Computed values

According to HSEsol, Ge4AsP3 (space group I4mm) (at 9 GPa) has a calculated E_gap of 0.00 eV.
According to DFT-HSE06, CaGe4O9 (space group C2) (+0.5% biaxial strain in the (010) plane) has a calculated E_gap of 5.15 eV.
According to DFT-HSE06, NbZrN2 (space group P4/mmm, No. 123) (under +2.25% shear between [110] and [001]) has a calculated E_gap of 0.00 eV.
At the DD-RSH-CAM level, LaGeN2F (space group Cmcm, No. 63) (uniaxially strained by -1.6% along [100]) shows a calculated E_gap of 3.36 eV.
According to DFT-PBEsol, CoZr5 (space group P4/mmm, No. 123) has a D(E) averaged from about 0.2 eV below to about 0.2 eV above EF of 1.069 states/eV per atom, a modulus of rigidity (Hill average) of 39.29 GPa, an aggregate Young's modulus Y (VRH) of 105.5 GPa, a single-crystal elastic constant C11 of 188.7 GPa, a single-crystal elastic constant C12 of 71.82 GPa and a single-crystal elastic constant C13 of 89.55 GPa.
According to DFT-PBEsol, TiHf3C4 (space group I4/mmm, No. 139) has a wavenumber of the lowest-lying optical phonon at the Brillouin zone centre (negative if imaginary) of 165.3 cm^-1, a phonon-limited basal-plane resistivity at 300 K of 17.59 μΩ·cm, a c-axis ρe-ph at 300 K of 15.62 μΩ·cm, an e-ph coupling constant of 0.206 and a mean free path le of conduction electrons at 300 K of 18.47 nm.
According to PET-OMat-S+D3(BJ) (machine-learned potential), Li2In2S3Se (space group C2) has an enthalpy of formation of -1.00 eV atom⁻¹.
According to PET-OMAD-S+D3(BJ) (machine-learned potential), epsilon-InSe (space group P-6m2, No. 187) (under +3.38% shear between [1-100] and [0001]) has a strain energy Es of 1.475 meV per atom and a σ_shear of 0.482 GPa.
According to GFN1-xTB (tight binding), wurtzite BN (uniaxially strained by +1.2% along [1-100]) has a strain energy Es of 2.264 meV per atom and a uniaxial stress (tension positive) of 10.18 GPa.
At the DFT-HSE06 level, NiCu5 (space group P4/mmm, No. 123) shows a wavenumber of the lowest-lying optical phonon at the Brillouin zone centre (negative if imaginary) of 87.50 cm^-1.
At the GW (G₀W₀@HSE06) level, β-oxalic acid (C2H2O4) shows a calculated direct band gap of 7.658 eV.
According to DFT-HSE06, AlZnTi2 (space group I4/mmm, No. 139) has an incompressibility of 117 GPa.
At the PET-MAD-S 1.6 (machine-learned potential) level, Na2RbF3 (space group Immm, No. 71) shows an enthalpy of formation of -2.92 eV atom⁻¹.
At the DFT-HSE06 level, LuY3O6 (space group P3m1, No. 156) shows a calculated E_gap of 5.80 eV.
According to r2SCAN+rVV10, MnMoNbTa (space group Imm2, No. 44) has a D(E) averaged from about 0.4 eV below to about 0.4 eV above EF of 0.642 states/eV per atom.
According to DFT-HSE06, Au3PdN (space group Pm-3m, No. 221) has a wavenumber of the lowest-lying optical phonon at the Brillouin zone centre (negative if imaginary) of 65.26 cm^-1.
According to DFT-PBEsol, SnZn2SiSb4 (space group I-4, No. 82) has a modulus of rigidity (Hill average) of 27.66 GPa, an aggregate Young's modulus Y (VRH) of 70.39 GPa, a single-crystal elastic constant C11 of 76.88 GPa, a single-crystal elastic constant C12 of 38.85 GPa, a single-crystal elastic constant C13 of 39.00 GPa and a single-crystal elastic constant C33 of 76.42 GPa.
Measurements on AlSeCl7 (P1) at ambient pressure find a volume of 28.02 Å³/atom (diffraction). According to MACE-MPA-0+D3(BJ) (machine-learned potential), AlSeCl7 (space group P1) (at 6 GPa) has a cell volume per atom of 21.8 Å³ per atom.
According to AM05, La3YO8 (space group Cm) has a cell volume per atom of 14.5 Å³ per atom.
According to DFT (LDA), AgBa2Sb (space group R3m, No. 160) has a hole effective mass mh* harmonically averaged over directions of 0.671 m0, a modulus of rigidity (Hill average) of 10.17 GPa, an aggregate Young's modulus Y (VRH) of 26.93 GPa, a single-crystal elastic constant C11 of 39.18 GPa and a single-crystal elastic constant C12 of 22.61 GPa.
When MgO (rock-salt, Fm-3m) is measured, the band gap is 7.8 eV (approximate). According to DD-r2SCANH, MgO (space group Pm-3m) has a calculated direct band gap of 7.024 eV.
As measured, unstrained MgSe (zinc blende, F-43m) has a band gap of 4.05 eV (300 K). At the DFT-HSE06 level, zinc-blende MgSe ((111)-plane biaxial strain: +2.4%, cell clamped out of plane) shows a calculated E_gap of 3.33 eV.
At the EAM (force field) level, Cu4NiTa (space group F-43m, No. 216) shows an aggregate compressional wave velocity VP of 4.413 km s⁻¹, an aggregate shear-wave velocity VS of 2.288 km s⁻¹ and a Debye temperature from elastic wave velocities of 327.8 K.
According to WC, AuSrBaAs (space group F-43m, No. 216) has a hole effective mass mh* harmonically averaged over directions of 0.241 m0.